Computed values

A (010) slab of scandium sesquisulfide [C2/c] (21.7 Å film) was studied in r2SCAN+D3(BJ), where its conduction band minimum below the vacuum level equals 4.42 eV.

Within PBEsol, dysprosium vanadate [I4$_1$/a] is found to have an atomic volume of 11.6 Å3/atom. In the lab, DyVO4 (I41/amd) shows a volume of 13.42 Å³/atom (diffraction).

Within rVV10, a sheet of ScBi2SbTe6 [Pm] (2 layers) is found to have a cleavage energy of 0.42 J/m2.

A neutral O interstitial in Ca2BiTaO6 [R-3] (30-atom cell, from the pure elements) was studied in optB88-vdW (remark: doubtful: it includes the strain energy of another functional's geometry), where its formation enthalpy equals 0.09 eV.

A neutral Nb antisite on the As site (Nb$_{\mathrm{As}}$) in TiNbCAs [P-3m1] (32-atom cell, from the pure elements) was studied in BEEF-vdW (remark: doubtful: it includes the strain energy of another functional's geometry), where its formation enthalpy equals 3.79 eV.

A (001) slab of pyrite-type SnN$_2$ (10.2 Å film) was studied in r2SCAN, where its γ$_{surf}$ equals 1.64 J/m2.

Within r2SCAN, a neutral Zr-on-S antisite (5-fold site) in Sc6ZrS8 [Fm-3m] (30-atom cell) is found to have a DOS within ~0.4 eV of E$_F$ of 0.503 states/eV per atom.

Within PET-OMAD-S (machine-learned potential), Pd5Ag4Zn [P4/mmm] is found to have an atomic volume of 15.2 Å3/atom.

Within PBEsol, Mn on the Mg site (Mn$_{\mathrm{Mg}}$) in MgSn$_2$ [R32] (1 in 8) is found to have a spin polarisation near the Fermi level of -3.64 %, a M$_{tot}$ per cell of 3.494 μ_B and a maximum spin magnetic moment on a single atom of 3.680 μ_B.

NbSiSb [P4/nmm] was studied in PBEsol+DMFT, where its largest paramagnetic-state d-shell local moment at long times equals 0.000 μ_B, its max. d-shell μ$_{inst}$ equals 1.714 μ_B and its mass enhancement m*/m equals 1.066.

Within MS1, Sn on the Mg site (Sn$_{\mathrm{Mg}}$) in Heusler MgNi$_2$In (1 in 8) (remark: doubtful: it includes the strain energy of another functional's geometry) is found to have a ΔE$_{sub}$ of 0.06 eV.

As substituting for O (4-fold site) in Ba2LaTaO6 [C2/m] (1 in 24) was studied in HSE06 (remark: doubtful), where its calculated widest band gap in the vicinity of the Fermi level equals 1.835 eV.

Fe on the Ru site (Fe$_{\mathrm{Ru}}$) in Ca$_2$RuIr$_3$Si$_4$ [P-4m2] (1 in 4) was studied in PBEsol, where its DOS within ~0.4 eV of E$_F$ equals 0.481 states/eV per atom.

SrNi3 [R-3m] was studied in PBEsol, where its DOS within ~0.4 eV of E$_F$ equals 1.148 states/eV per atom, its spin polarisation near the Fermi level equals -28.73 % and its maximum spin magnetic moment on a single atom equals 0.358 μ_B.

Within HSE06+D3(BJ), Sc substituting for Cu in CuC2N3 [Cmcm] (16.7% Sc) is found to have a calculated widest band gap in the vicinity of the Fermi level of 2.437 eV and a calculated energy of the lowest unoccupied state relative to the highest occupied state of 0.022 eV.

S on the N site (S$_{\mathrm{N}}$) (site 3 of 6) in ordered Zr$_{0.5}$Ti$_{0.5}$N [P4mm] (1 in 24) was studied in LDA (remark: doubtful: it includes the strain energy of another functional's geometry), where its ΔE$_{sub}$ equals 3.76 eV.

Within HSEsol, a (101) slab of MgScNi [P4/mmm] (9.1 Å film) is found to have a workfunction of 3.60 eV.

Within PBEsol, NiRhF6 [P312] is found to have a lattice parameter a of 4.770 angstrom, a lattice constant c of 4.511 angstrom, a ρ of 5.149 g/cm³, an avg. NN distance r$_{NN}$ of 1.938 angstrom and a closest atom–atom distance of 1.935 angstrom.

ordered CdAl$_{0.5}$In$_{1.5}$O$_4$ [R-3m] was studied in HSE06, where its arithmetic mean of the Voigt and Reuss shear moduli equals 57.92 GPa, its Young's modulus (Voigt–Reuss–Hill average) equals 154.5 GPa, its mixing enthalpy with respect to Fd-3m CdIn$_2$O$_4$ and Fd-3m CdAl$_2$O$_4$ equals 31.25 meV atom⁻¹, its isotropic Poisson ratio (VRH) equals 0.333, its polycrystalline P-wave velocity equals 5.910 km s⁻¹ and its polycrystalline transverse sound velocity equals 2.955 km s⁻¹.

Within AM05, a neutral Cu antisite on the Si site (Cu$_{\mathrm{Si}}$) in Cu$_2$SiTe$_3$ [Cm] (30-atom cell, from the pure elements) (remark: doubtful: it includes the strain energy of another functional's geometry) is found to have a formation enthalpy of 0.43 eV.

Ta on the In site (Ta$_{\mathrm{In}}$) (7-fold site) in Pd$_3$In$_7$ [Im-3m] (1 in 28) was studied in PBEsol, where its ΔE$_{sub}$ equals 2.25 eV.

Co on the Ti site (Co$_{\mathrm{Ti}}$) in TiVO$_3$ [R-3] (1 in 8) was studied in PBEsol (remark: doubtful), where its M$_{tot}$ per cell equals 0.458 μ_B and its maximum spin magnetic moment on a single atom equals 1.513 μ_B.

Within SG4, a (10-11) slab of Rh$_3$Sn$_4$ [R-3m] (10.5 Å film) is found to have a calculated energy band gap of 0.00 eV.

Within r2SCAN, Sn on the Tl site (Sn$_{\mathrm{Tl}}$) in Fr$_2$AgTlI$_6$ [Fm-3m] (1 in 4) is found to have a lattice parameter a of 12.05 angstrom, a ⟨d$_{NN}$⟩ (dopant site, 6-fold coordination) of 2.904 angstrom and a change in cell volume per atom of 0.555 %.

A (11-20) slab of ordered K$_{1.5}$Na$_{1.5}$Bi [P3m1] (14.1 Å film) was studied in HSE06, where its conduction band minimum below the vacuum level equals 2.51 eV.

A neutral As-on-Sb antisite (site 2 of 3) in Ga7AsSb6 [Imm2] (28-atom cell, from the pure elements) was studied in SCAN+rVV10 (remark: doubtful: it includes the strain energy of another functional's geometry), where its formation enthalpy equals -0.24 eV.

Pd substituting for Ni (site 2 of 3) in Y2Ni4GeSb3 [C222] (1 in 12) was studied in LDA, where its DOS within ~0.4 eV of E$_F$ equals 0.450 states/eV per atom.

Within HSE06, CuAuIn$_4$ [I422] is found to have an atomic volume of 21.2 Å3/atom.

A (0001) slab of Au$_3$Ag [P6$_3$/mmc] (7.2 Å film) was studied in PBEsol, where its workfunction equals 5.28 eV.

Within r2SCAN+D3(BJ)-ATM, SrScAgSSe$_2$ [Cmcm] is found to have an electron effective mass of 0.75 m_0.

Pb substituting for W (11-fold site) in WAl4 [P1] (1 in 6) was studied in HSE06, where its DOS within ~0.4 eV of E$_F$ equals 0.225 states/eV per atom.

Within LDA, Sr$_5$O$_4$ [I4/m] (remark: doubtful: it includes the strain energy of another functional's geometry) is found to have a formation energy from the elements of -2.68 eV atom⁻¹.